DFT results

r²SCAN gives WRe3Fe4P4 [Pmc21] an incompressibility of 313 GPa.

r²SCAN gives hexagonal NiZr₅Sb₃ [P6₃/mcm] an average volume per atom of 20.6 Å3/atom.

r²SCAN gives monoclinic Hf₁₀InLa₆Se₆S₂₀ [C2/m] an average volume per atom of 24.6 Å3/atom.

r²SCAN predicts that a (011̄1)-oriented surface of trigonal Zr₂O [P3̄m1] has an E_vac − EF of 3.30 eV.

r²SCAN gives tetragonal RaSi₂S₅ [I4̄2d] a crystal density of 3.49 g cm⁻³, a formation energy with respect to competing phases of -35 meV per atom and a crystal binding energy relative to isolated atoms of 4.47 eV atom⁻¹.

r²SCAN+rVV10 gives a (101̄4)-oriented surface of rhombohedral Ag₅Cu₃Pt₈ [R3̄m] an E_vac − EF of 5.01 eV.

HSE gives tetragonal In₄Tl₃KTe₈ [P422] a computed Eg of 1.52 eV.

HSE06 with spin-orbit coupling gives tetragonal sodium bismuth disulfide [P4₁2₁2] a computed Eg of 1.12 eV. Experiment gives NaBiS2 (alloy, Fm-3m) a band gap of 1.4 eV (nanostructure, optical absorption).